Simulation summary

GGA-PBEsol gives Pd<sub>5</sub>Mn<sub>2</sub>Sb (#139) (remark: not the ground state) a speed of sound (shear waves, polycrystal) of 2.263 km/s and a Debye temperature from elastic constants of 306.9 K.
GGA-PBEsol gives Cr<sub>2</sub>FePt<sub>9</sub> (#123) a speed of sound (shear waves, polycrystal) of 2.430 km/s and a Debye temperature from elastic constants of 332.8 K.
PET-OMat-S (machine-learned potential) predicts that LiScPdGe (P4222) has a speed of sound (shear waves, polycrystal) of 2.300 km/s and a Debye temperature from elastic constants of 301.0 K.
GGA-PBEsol gives YCoC (#131) a speed of sound (shear waves, polycrystal) of 3.234 km/s and a Debye temperature from elastic constants of 440.7 K.
GGA-PBEsol predicts that AlMnPd6 (P4/mmm) has a speed of sound (shear waves, polycrystal) of 2.435 km/s and a Debye temperature from elastic constants of 336.2 K.
GGA-PBEsol predicts that Pt<sub>2</sub>PdCo<sub>3</sub> (#156) has a speed of sound (shear waves, polycrystal) of 2.736 km/s and a Debye temperature from elastic constants of 387.4 K.
GFN1-xTB (tight binding) gives Ag<sub>2</sub>HgBr<sub>2</sub>I<sub>2</sub> (#1) a speed of sound (shear waves, polycrystal) of 1.018 km/s and a Debye temperature from elastic constants of 103.1 K.
PET-OMat-S (machine-learned potential) predicts that Rb4AuI2Cl (Imma) has a speed of sound (shear waves, polycrystal) of 1.170 km/s and a Debye temperature from elastic constants of 107.4 K.
EAM (force field) predicts that Ag<sub>5</sub>Cu<sub>2</sub>Au (#1) has a speed of sound (shear waves, polycrystal) of 1.763 km/s and a Debye temperature from elastic constants of 234.8 K.
r²SCAN gives ordered GaAs<sub>0.5</sub>P<sub>0.5</sub> (#26) a speed of sound (shear waves, polycrystal) of 3.308 km/s and a Debye temperature from elastic constants of 392.7 K.
PET-OMAD-S (machine-learned potential) predicts that Nb3VAu2 (C2/m) has a speed of sound (shear waves, polycrystal) of 1.892 km/s and a Debye temperature from elastic constants of 250.1 K.
GGA-PBEsol predicts that Ti2MnPt2CuIn2 (P-4m2) has a speed of sound (shear waves, polycrystal) of 1.652 km/s and a Debye temperature from elastic constants of 222.9 K.
PET-MAD-S 1.6 (machine-learned potential) predicts that CsLaPbF<sub>6</sub> (#159) (P3 ordering, 100% unlike pairs) has a speed of sound (shear waves, polycrystal) of 1.673 km/s and a Debye temperature from elastic constants of 215.9 K.
r²SCAN gives PbCdF<sub>4</sub> (#12) (constrained to the PbCuF<sub>4</sub> lattice) a speed of sound (shear waves, polycrystal) of 1.637 km/s and a Debye temperature from elastic constants of 221.6 K.
GGA-PBEsol predicts that Mn<sub>2</sub>Ti<sub>3</sub>GaS<sub>8</sub> (#166) (constrained to the Mn<sub>2</sub>Cr<sub>3</sub>GaS<sub>8</sub> lattice) has a speed of sound (shear waves, polycrystal) of 2.691 km/s and a Debye temperature from elastic constants of 345.0 K.
SevenNet-l3i5 (machine-learned potential) gives LaYSi<sub>2</sub>O<sub>7</sub> (#12) (C2 ordering, 67% unlike pairs) a speed of sound (shear waves, polycrystal) of 3.014 km/s and a Debye temperature from elastic constants of 417.7 K.
PET-OMat-S (machine-learned potential) predicts that CaFeRhP2 (C2) has a speed of sound (shear waves, polycrystal) of 3.504 km/s and a Debye temperature from elastic constants of 463.1 K.
r²SCAN gives Pd<sub>2</sub>AgCu<sub>3</sub> (#70) a speed of sound (shear waves, polycrystal) of 1.839 km/s and a Debye temperature from elastic constants of 259.1 K.
BLYP+D3(BJ) predicts that SnSiO3 (R3m) (remark: doubtful) has a speed of sound (shear waves, polycrystal) of 4.447 km/s and a Debye temperature from elastic constants of 675.4 K.
GGA-PBEsol predicts that Sr<sub>2</sub>BiNbO<sub>6</sub> (#12) has a speed of sound (shear waves, polycrystal) of 2.796 km/s and a Debye temperature from elastic constants of 381.8 K.
GGA-PBEsol predicts that Mn<sub>2</sub>Co<sub>4</sub>AlSi (#166) has a speed of sound (shear waves, polycrystal) of 3.941 km/s and a Debye temperature from elastic constants of 589.2 K.
GGA-PBEsol gives CoNi2In3 (P4/mmm) a speed of sound (shear waves, polycrystal) of 2.290 km/s and a Debye temperature from elastic constants of 311.7 K.
r²SCAN predicts that Ni3In (P63/mmc) has a speed of sound (shear waves, polycrystal) of 2.579 km/s and a Debye temperature from elastic constants of 369.4 K. Experimentally, Ni3In (P63/mmc) has a Debye temperature of 297 K (single crystal, calorimetric, low-temperature specific heat).
GGA-PBEsol gives Nb2CrFe3 (P63/mmc) a speed of sound (shear waves, polycrystal) of 3.352 km/s and a Debye temperature from elastic constants of 479.9 K.